Q: What does HSE06 give for Sn2SeTe (space group Pmn21)?
A: The calculated smallest direct gap is 1.148 eV.

Task: estimate the HSE06 result for MgCdSeTe (space group R3m) (+2% biaxial strain in the (10-10) plane).
Answer: calculated smallest direct gap 1.586 eV, energy relative to the unstrained cell 4.813 meV/atom and mean in-plane stress, positive in tension 1.306 GPa

Q: What does HSE03+SOC give for C10H8Br2F2Sb2Pt (space group P-1)?
A: The calculated smallest direct gap is 0.602 eV.

Task: estimate the DD-RSH-CAM result for trigonal Cd7BeS6Se2 (space group P3m1) (biaxially strained by +2% in the (11-20) plane).
Answer: calculated smallest direct gap 1.736 eV

Task: estimate the HSE06 result for tetragonal Cs3Na2Cl3IBr (space group I-4m2).
Answer: calculated smallest direct gap 4.579 eV

Q: What does r2SCANh give for monoclinic SrPb5Te6 (space group C2/m)?
A: The calculated smallest direct gap is 1.775 eV.

Task: estimate the DD-r2SCANH result for BaAl2ZrO6 (space group R-3).
Answer: calculated smallest direct gap 6.966 eV and median energy of the optical transitions 13.28 eV

Q: What does rVV10 give for C12H12N2Te2 (space group P-1) (at 6 GPa) (remark: doubtful: the cell isn't fully relaxed)?
A: The calculated smallest direct gap is 0.854 eV.

Q: What does DD-RSH-CAM give for triclinic C7H7BrN2S (space group P-1) (under an applied pressure of 1 GPa)?
A: The calculated smallest direct gap is 5.836 eV.

Task: estimate the BLYP result for tetragonal Ba2ZrSnO6 (space group P4/mmm).
Answer: calculated smallest direct gap 3.742 eV
As measured, BaZr0.5Sn0.5O3 (alloy, Pm-3m) has a band gap of 4.2 eV (UV-vis diffuse reflectance at room temperature).

Q: What does HSE06 give for rhombohedral In3Al2P3As2 (space group R3m) (under an applied pressure of 2 GPa)?
A: The calculated smallest direct gap is 1.621 eV.

Task: estimate the AM05 result for triclinic Sr10N4SeS3 (space group P1) (biaxially strained by -1% in the (010) plane).
Answer: calculated smallest direct gap 0.943 eV

Q: What does HSE06+D3(BJ) give for rhombohedral CaAsS3 (space group R-3) (at the lattice parameters of CaPS3)?
A: The calculated smallest direct gap is 3.115 eV.

Q: What does HSE06 give for rhombohedral GeBi2Te4 (space group R-3m)?
A: The calculated smallest direct gap is 1.077 eV.
Experiment gives GeBi2Te4 (R-3m) a band gap of 0.18 eV.

Task: estimate the PBEsol result for B1 YN (remark: doubtful: the gap is so narrow that the bands may be crossed or inverted).
Answer: calculated smallest direct gap 0.452 eV
Measurements on it find a smallest direct gap of 1.45 eV (powder, optical absorption edge).

Q: What does HSE06 give for cubic Hg3PbTe4 (space group P-43m)?
A: The calculated smallest direct gap is 1.140 eV.

Q: What does r2SCAN+rVV10 give for monoclinic C2H8CdN2O4Te2 (space group P21/c) (under an applied pressure of 8 GPa)?
A: The calculated smallest direct gap is 2.348 eV.

Task: estimate the HSE06 result for tetragonal ZrSiO4 (space group I41/amd).
Answer: calculated smallest direct gap 6.802 eV

Task: estimate the HSE06 result for rhombohedral CdSiO3 (space group R-3) (at the lattice parameters of ZnSiO3).
Answer: calculated smallest direct gap 5.645 eV
As measured, unstrained CdSiO3 (P21/c) has a band gap of 5.1 eV (powder, 10 K, synchrotron UV-VUV luminescence excitation edge).

Task: estimate the PBEsol result for GaTlF6 (space group R-3).
Answer: calculated smallest direct gap 2.950 eV

Q: What does HSEsol give for triclinic C7H9NO2Se (space group P1)?
A: The calculated smallest direct gap is 5.160 eV.

Task: estimate the HSE06 result for trigonal Ca2SeF2 (space group P-3m1) (at the lattice parameters of Ca2SF2).
Answer: calculated smallest direct gap 4.012 eV, shear modulus (Hill average) 42.48 GPa, Young's modulus (Hill average) 108.7 GPa, elastic constant C11 122.4 GPa, elastic constant C12 50.09 GPa and elastic constant C13 62.70 GPa

Q: What does SOGGA give for trigonal GeSn4S7Se3 (space group P3m1) (remark: doubtful: the gap is so narrow that the bands may be crossed or inverted)?
A: The calculated smallest direct gap is 0.631 eV.

Q: What does mTASK give for orthorhombic Cs3KRb2O6 (space group Imm2)?
A: The calculated smallest direct gap is 4.700 eV.

Task: estimate the DD-r2SCANH result for rhombohedral MgCdSSe (space group R3m).
Answer: calculated smallest direct gap 2.888 eV

Q: What does evGW0@r2SCAN give for monoclinic Mg8TiSi3Se16 (space group Pm)?
A: The calculated smallest direct gap is 3.629 eV.

Q: What does HSE06 give for monoclinic LaY2Lu3O9 (space group Cm)?
A: The calculated smallest direct gap is 5.552 eV.

Task: estimate the HSE06 result for monoclinic SnTaO3 (space group C2) (biaxially strained by -0.8% in the (100) plane).
Answer: calculated smallest direct gap 0.368 eV

Q: What does HSE06 give for orthorhombic AgH2OCl (space group Pmma) (biaxially strained by +1% in the (001) plane)?
A: The calculated smallest direct gap is 2.955 eV and the median energy of the optical transitions is 10.35 eV.

Task: estimate the GW (G₀W₀@r2SCAN) result for orthorhombic-I ZrO2 (space group Pbca) (applied [010]–[001] shear of +1.5%).
Answer: calculated smallest direct gap 5.445 eV
Experimentally, unstrained ZrO2 (monoclinic, P21/c) has a smallest direct gap of 5.3 eV (electron energy loss spectroscopy).

Task: estimate the B1WC result for Mo2W2S7Te (space group P3m1).
Answer: calculated smallest direct gap 1.970 eV

Q: What does GW (G₀W₀@r2SCAN) give for hexagonal SrPtO3 (space group P6322)?
A: The calculated smallest direct gap is 4.387 eV.